First-principles data

[optB86b-vdW] Nb4VCrC2N4 (Cm): volume = 10.3 Å3/atom
[DFT (PBEsol)] tilasite (CaMgAsO4F), at 8 GPa: theoretical bandgap energy = 4.56 eV
[DFT (PBEsol)] La2GaTe (#123): formation energy from the elements = -1.00 eV atom⁻¹
[SCAN] HfRh2Ni (#123) (remark: doubtful: it includes the strain energy of another functional's geometry): formation energy from the elements = -0.73 eV atom⁻¹
[LAK] ZrGeO4 (#141): direction-averaged hole mass mh (harmonic mean) = 2.631 m0
[DFT (PBEsol)] Pb5Ge4Si3 (P3m1): volume = 28.1 Å3/atom
[DFT (PBEsol)] CuInS2 (#160): bulk modulus K = 71 GPa [observed: CuInS2 (chalcopyrite, I-42d): bulk modulus = 71.1 GPa]
[MACE-MPA-0 (machine-learned potential)] Mg2LaNbO6 (#146): lowest optical phonon frequency at Γ (imaginary shown as negative) = 113.3 1/cm
[DFT (LDA)] LaCu2Zn2 (#139), +3% biaxial strain in the (110) plane, other dimensions held: N(E) within ~0.2 eV of EF = 0.681 states/eV per atom
[hybrid DFT (HSE06)] Nb4Ir (#87): theoretical bandgap energy = 0.00 eV
[hybrid DFT (HSE06)] B5P3Sb2 (#160): theoretical Eg^dir = 1.897 eV
[DFT (r2SCAN)] Cu3VO3Te (R3m): formation energy from the elements = -0.98 eV atom⁻¹
[PET-MAD-S 1.6 (machine-learned potential)] KTlPb2Cl6 (#146): lowest optical phonon frequency at Γ (imaginary shown as negative) = 39.23 1/cm
[PET-OMat-S (machine-learned potential)] ordered SnZnS1.5Se0.5 (#156) (remark: without LO-TO splitting): highest optical phonon frequency at Γ = 297 1/cm
[hybrid DFT (HSE06)] HfWSi (#69): formation energy from the elements = -0.42 eV atom⁻¹
[HISS] Na (Im-3m): N(E) within ~0.2 eV of EF = 0.416 states/eV per atom, mean magnitude of the group velocity on the Fermi surface = 12.02 10⁵ m/s
[DFT (r2SCAN)] CuScO2 (#12) (remark: doubtful: two programs disagree under PBEsol): directionally averaged linear coefficient of thermal expansion (CTE) at room temperature = 2.812 ppm/K
[hybrid DFT (HSE06)] ZrTi2CuCd2 (#139): formation energy from the elements = -0.07 eV atom⁻¹
[DFT (r2SCAN)] BaCuZnGa2 (I-4m2): ρ × λ parallel to the c axis = 16.54 10⁻¹⁶ Ω m²
[DFT (PBEsol)] ZnAs (Pbca), -2.4% uniaxial strain along [010], other dimensions held: theoretical bandgap energy = 0.23 eV [observed: unstrained ZnAs (Pbca): band gap = 0.9 eV (diffuse reflectance)]
[WC] Sc4PSe3 (#221), +1% biaxial strain in the (111) plane: strain energy Es = 1.653 meV atom⁻¹, mean in-plane stress (negative in compression) = 1.407 GPa
[DFT (r2SCAN)] Nb4AuAlC2 (P-6m2): volume = 14.8 Å3/atom
[HLE17] ordered In0.5Ga0.5P0.5As0.5 (#156): theoretical bandgap energy = 0.52 eV
[LDA+SOC] NaK3ZrSe4 (#215): theoretical Eg^dir = 1.579 eV